Formula, Symmetry, Case, observed, Method, Remark, Result
CaO4Br2, "Ccce, No. 68", in the SrO4Br2 lattice, -, PBEsol+D3(BJ), doubtful: it relaxed to a cell whose proportions differ from the given one's by over 8%, lowest ω_opt(Γ) (< 0 if imaginary) 71.39 cm-1
LaYBi, "Fmmm, No. 69", -, -, HISS, -, volume per atom 31.1 Å3/atom
Ta4WV, "P4/mmm, No. 123", -, -, DFT (r2SCAN), -, electron-phonon resistivity at 300 K 19.7 μΩ cm
YTeBr, "Pmmn, No. 59", biaxially strained by -1% in the (001) plane, -, rVV10, without LO-TO splitting, highest Γ-point phonon frequency 193 cm-1
Ba4SeS2Te, Pmmm, +1.5% uniaxial strain along [001], -, r²SCAN+D3(BJ)-ATM, without LO-TO splitting, highest Γ-point phonon frequency 197 cm-1
Cu3In, Pm-3m, on the lattice of Cu3Al, -, DFT (PBEsol), -, electron-phonon resistivity at 300 K 3.2 μΩ cm
Ba2SrNa, Pmmm, on the lattice of Ba2SrCa, -, DFT (r2SCAN), -, electronic density of states near the Fermi level (within about 0.2 eV) 1.085 states/eV per atom; Fermi velocity averaged over the Fermi surface 3.109 10⁵ m/s; intraband plasma frequency ωp (isotropic average) 2.553 eV; ρ × λ (directional average) 28.72 10⁻¹⁶ Ω m²
orthorhombic RuB2, -, biaxially strained by +0.5% in the (010) plane, "RuB2 (Pmmn): a = 2.866 Å (powder XRD, on the paper's own axes); unstrained RuB2 (Pmmn): density = 7.567 g/cm³ (X-ray)", DFT (r2SCAN), -, lattice parameter a 2.882 angstrom; unit cell dimension b 4.629 angstrom; lattice constant c 4.059 angstrom; density ρ 7.526 g/cm³; average nearest-neighbor distance 1.933 angstrom; minimum first-shell distance around Ru 2.162 angstrom
Pd2AuAl, "P4/mmm, No. 123", -, -, DFT (r2SCAN), -, E_f -0.64 eV/atom
Rb5NaC2O6F2, "Pm, No. 6", -, -, DFT (r2SCAN), -, calculated Eg 3.87 eV
BaTiV2O8, "P-3m1, No. 164", -, -, DFT (PBEsol), -, static relative permittivity 20.6
Zr2ZnGe, P4/mmm, -, -, optPBE-vdW, -, electronic density of states near the Fermi level (within about 0.2 eV) 0.869 states/eV per atom; Fermi velocity averaged over the Fermi surface 3.546 10⁵ m/s
CaCd2Sb2, "P-3m1, No. 164", pressure: 4 GPa, -, DFT (PBEsol), without LO-TO splitting, highest Γ-point phonon frequency 184 cm-1
Ir5Cu, "P4/mmm, No. 123", -, -, DFT (PBEsol), -, lowest ω_opt(Γ) (< 0 if imaginary) 74.12 cm-1; phonon resistivity ρph perpendicular to c at T = 300 K 7.150 μΩ cm; c-axis electron-phonon resistivity at 300 K 10.32 μΩ cm; dimensionless electron–phonon coupling λel-ph 0.349; electron mean free path at 300 K 7.435 nm
Ar, "Pm-3n, No. 223", pressure: 6 GPa, Ar (Fm-3m) at ambient pressure: band gap = 14.2 eV (exciton series limit in absorption and reflection), HSE06+D3, -, calculated minimum direct band gap 10.51 eV
Ba2NF, "R-3m, No. 166", pressure: 8 GPa, -, DFT (PBEsol), -, calculated Eg 0.55 eV
NiPtBr6, "R-3, No. 148", -, -, TASK, not the ground state, magnetic moment per atom 0.25 μB/atom
Mg4MoTeO10, Amm2, -, -, DFT (r2SCAN), -, volume per atom 12.0 Å3/atom
PtRhCu2, "Cmmm, No. 65", -, -, HISS, -, lowest ω_opt(Γ) (< 0 if imaginary) 29.78 cm-1
PtAu4, I4/m, "+1.5% biaxial strain in the (100) plane, other dimensions held", -, DFT (r2SCAN), -, lowest ω_opt(Γ) (< 0 if imaginary) 65.80 cm-1
Ag3VTe4, "P-43m, No. 215", -, -, DFT (PBEsol), without LO-TO splitting, highest Γ-point phonon frequency 256 cm-1
Sr2CdIn3, "Cm, No. 8", -, -, TM, doubtful: it includes the strain energy of another functional's geometry, E_f -0.44 eV/atom
CsCl-type RhIn, -, biaxially strained by -3% in the (001) plane, -, BEEF-vdW, doubtful, strain energy Es -1.946 meV atom⁻¹
GaAl2N3, P63mc, -0.5% biaxial strain in the (0001) plane, -, DFT (PBEsol), -, strain energy Es 0.808 meV atom⁻¹; mean biaxial stress (tension positive) -2.289 GPa